Q: What does hybrid DFT (HSE06) give for AlGa2InSb4 (Pmm2, #25)?
A: The calculated energy band gap is 0.90 eV.

Q: What does DFT (r2SCAN) give for L10 MnPd (P4/mmm)?
A: The lattice parameter a is 2.892 angstrom, the lattice constant c is 3.558 angstrom, the crystal density is 9.005 g/cm³, the average nearest-neighbour interatomic distance is 2.710 angstrom, the shortest center-to-vertex distance in the Pd coordination polyhedron is 2.710 angstrom and the longest Pd bond length in the first coordination shell is 2.892 angstrom.
Experimentally, MnPd (P4/mmm) has a = 2.877, c = 3.585 Å (diffraction).

Q: What does optB88-vdW give for SOCl2 (P2_1/m, #11) (remark: doubtful: it relaxed to a cell whose proportions differ from the given one's by over 8%)?
A: The calculated E_g^dir is 2.769 eV.

Q: What does HSE06+D3(BJ) give for YBr2Cl (P1, #1)?
A: The mean atomic volume is 31.9 Å^3/atom.

Task: estimate the MS1 result for Sn2Pd (I4/mcm, #140).
Answer: density of states N(E) averaged over approximately E_F ± 0.2 eV 0.397 states/eV per atom

Q: What does r²SCAN+rVV10 give for ScBiSeTe2 (R-3m, #166) (remark: without LO-TO splitting)?
A: The highest phonon wavenumber at q = 0 (without LO–TO splitting) is 245 1/cm.

Q: What does r²SCAN+rVV10 give for Ni (Pm-3n, #223)?
A: The magnetic moment per atom is 0.69 μ_B/atom.
Experimentally, Ni (fcc, Fm-3m) has a saturation moment per atom of 0.62 μB.

Q: What does TM give for In2AlP2As (P3m1)?
A: The orientationally averaged effective hole mass (harmonic average) is 0.210 m₀.

Task: estimate the hybrid DFT (HSE06) result for Cd3Te2Se (Cm).
Answer: heat of formation -0.64 eV/atom

Q: What does DFT (PBEsol) give for Pb6SiO8 (F-43m, #216)?
A: The bulk modulus B is 36 GPa.

Q: What does SCAN+rVV10 give for CuPtMg2 (I4/mmm, #139) (using the Mg2PtPd cell parameters)?
A: The density of states N(E) averaged over approximately E_F ± 0.2 eV is 0.319 states/eV per atom and the average Fermi velocity is 9.684 10⁵ m/s.

Q: What does DFT (PBEsol) give for In8PAs7 (R3m, #160)?
A: The stiffness matrix element C44 is 23.71 GPa, the Poisson's ratio from the Hill-averaged bulk and shear moduli is 0.295, the empirical Vickers hardness estimate is 4.072 GPa, the polycrystalline P-wave velocity is 4.109 km s⁻¹, the isotropic aggregate V_S is 2.215 km s⁻¹ and the Debye temperature Θ_D from the average sound velocity is 242.9 K.